First-principles data

1. triclinic O14 P4 Sr1 V2 (space group P-1): HSE06 magnitude of the largest V magnetic moment within atomic spheres 1.55 μB
2. Sr2LaCu3O7 (space group Pmmm): HSE06 magnitude of the largest Cu magnetic moment within atomic spheres 0.67 μB
3. orthorhombic F8 Fe1 Na6 (space group Immm): HSE06 magnitude of the largest Fe magnetic moment within atomic spheres 3.48 μB
4. tetragonal Mg2 Mo1 O4 (space group P4_122): HSE06 magnitude of the largest Mo magnetic moment within atomic spheres 1.04 μB
5. trigonal Cu2 Li14 S9 (space group P-3): HSE06 magnitude of the largest Cu magnetic moment within atomic spheres 0.53 μB, magnitude of the largest S magnetic moment within atomic spheres 0.13 μB
6. triclinic Li3 Nb4 O12 (space group P1): HSE06 magnitude of the largest O magnetic moment within atomic spheres 0.77 μB
7. o-LuFeO3: HSE06 magnitude of the largest Fe magnetic moment within atomic spheres 3.98 μB; vs expt.: LuFeO3 (P63cm): ordered moment 2.84 μB (for Fe, 6 K, neutron diffraction)
8. BaCoSiO4 (space group P63): HSE06 magnitude of the largest Co magnetic moment within atomic spheres 2.51 μB
9. MnBr2·4H2O (space group P21/c): HSE06 magnitude of the largest Mn magnetic moment within atomic spheres 4.27 μB
10. LiNi3Cl8 (space group C2/m): HSE06 magnitude of the largest Ni magnetic moment within atomic spheres 1.66 μB, magnitude of the largest Cl magnetic moment within atomic spheres 0.15 μB
11. monoclinic Ce3 N6 Th1 Y2 (space group C2/m): HSE06 magnitude of the largest Ce magnetic moment within atomic spheres 0.89 μB
12. monoclinic Cl4 Np1 O2 Rb2 (space group C2/m): HSE06 magnitude of the largest Np magnetic moment within atomic spheres 0.81 μB
13. orthorhombic Br5 La4 Ni1 (space group Immm): HSE06 magnitude of the largest La magnetic moment within atomic spheres 0.25 μB, magnitude of the largest Ni magnetic moment within atomic spheres 0.15 μB
14. monoclinic Br6 Co1 Ni2 (space group C2/m): HSE06 magnitude of the largest Co magnetic moment within atomic spheres 2.67 μB, magnitude of the largest Ni magnetic moment within atomic spheres 1.64 μB, magnitude of the largest Br magnetic moment within atomic spheres 0.14 μB
15. tetragonal potassium manganese trifluoride (space group I4/mcm): HSE06 magnitude of the largest Mn magnetic moment within atomic spheres 4.25 μB; vs expt.: KMnF3 (Pnma): ordered moment 4.8 μB (for Mn, 10 K, neutron powder diffraction)
16. orthorhombic Cu1 F4 Sr1 (space group Cmc2_1): HSE06 magnitude of the largest Cu magnetic moment within atomic spheres 0.82 μB
17. tetragonal CeCmV2O8 (space group I-4m2): HSE06 maximum magnitude of the sphere-integrated Cm moment 6.50 μB, magnitude of the largest Ce magnetic moment within atomic spheres 0.94 μB
18. SrFeO2I (space group C2/m): HSE06 magnitude of the largest Fe magnetic moment within atomic spheres 3.86 μB, magnitude of the largest O magnetic moment within atomic spheres 0.13 μB
19. NbVO4 (space group C2/m): HSE06 magnitude of the largest V magnetic moment within atomic spheres 1.49 μB
20. cubic Am1 O6 Ra2 W1 (space group Fm-3m): HSE06 magnitude of the largest Am magnetic moment within atomic spheres 5.50 μB, magnitude of the largest W magnetic moment within atomic spheres 0.38 μB
21. triclinic Ba1 F6 La1 (space group P-1): HSE06 magnitude of the largest F magnetic moment within atomic spheres 0.61 μB
22. Li2VBr2Cl2 (space group Cmmm): HSE06 magnitude of the largest V magnetic moment within atomic spheres 2.51 μB
23. rhombohedral Co1 Ga2 O6 Ti1 (space group R3): HSE06 magnitude of the largest Co magnetic moment within atomic spheres 2.58 μB
24. monoclinic Au1 Cr1 O8 S2 (space group C2/m): HSE06 magnitude of the largest Cr magnetic moment within atomic spheres 2.45 μB